Computed values

Crystal, Symmetry, Case, Method, Remark, Result, experiment
SrAl2C2, "P-3m1, no. 164", ε_biax = +0.8% in the (0001) plane, DFT (LDA), -, E_strain 1.648 meV/atom; mean biaxial stress (tension positive) 2.459 GPa, -
TaRuCoAl, "P4mm, no. 99", -, DFT-PBEsol, doubtful, free-carrier plasma energy in the c direction 1.997 eV; product of resistivity and electron mean free path along the c direction 47.39 10⁻¹⁶ Ω m², -
AuSnSb, "P3m1, no. 156", -, r2SCAN+SOC, -, formation energy -0.1 eV atom⁻¹, -
CdPdAu6, "I4/mmm, no. 139", -, PET-MAD-S 1.6 (machine-learned potential), without LO-TO splitting, ω_max(Γ) 152 cm^-1, -
BaCa2I4Br2, "C2, no. 5", -, r2SCAN+D4, doubtful: it includes the strain energy of another functional's geometry, "energy of mixing ΔE_mix (reference states: BaCa2Br6 and BaCa2I6, both in space group P-31m) 1.705 meV/atom", -
tetragonal LaNbO4, -, ε_biax = +1.6% in the (001) plane, HISS, -, calculated energy gap 6.7 eV, "LaNbO4 (C2/c): optical gap = 4.35 eV (from a fit that allows for excitons, at an unstated temperature, by diffuse reflectance, on a powder)"
TiTaSi2, "Pmc2_1, no. 26", -, DFT-HSE06, -, density of states within about 0.2 eV of the Fermi energy 0.395 states/eV per atom, -
Y2Ir2Cu, "Immm, no. 71", -, LAK, -, calculated energy gap 0.0 eV, -
CaAuH3, "R3m, no. 160", -, DFT-PBEsol, -, formation energy -0.3 eV atom⁻¹, -
Mo4SnPN2, "P-6m2, no. 187", -, DFT-HSE06, -, formation energy -0.1 eV atom⁻¹, -
LaScSe2, "R-3m, no. 166", -, HISS, -, calculated energy gap 0.0 eV, -
MgZn5O6, "P-3m1, no. 164", P = 12 GPa, DFT-r2SCAN, without LO-TO splitting, ω_max(Γ) 660 cm^-1, -
Mg4N2BrI, "R-3m, no. 166", -, r2SCAN+SOC, -, formation energy -1.0 eV atom⁻¹, -
NbTa2Mo, F-43m, on the lattice of NbW2Mo, DFT-PBEsol, -, density of states within about 0.2 eV of the Fermi energy 0.972 states/eV per atom; direction-averaged Drude plasma frequency 9.035 eV; mean ρ0 × λ over crystal directions 4.715 10⁻¹⁶ Ω m², -
ordered Si0.3Ge0.7, "R3m, no. 160", -, DFT-r2SCAN, -, average electron effective mass 0.27 m_0, -
NiAu2CuSn2, "Immm, no. 71", under uniaxial strain of +2.25% in the [001] direction, OFR2, -, density of states within about 0.2 eV of the Fermi energy 0.430 states/eV per atom, -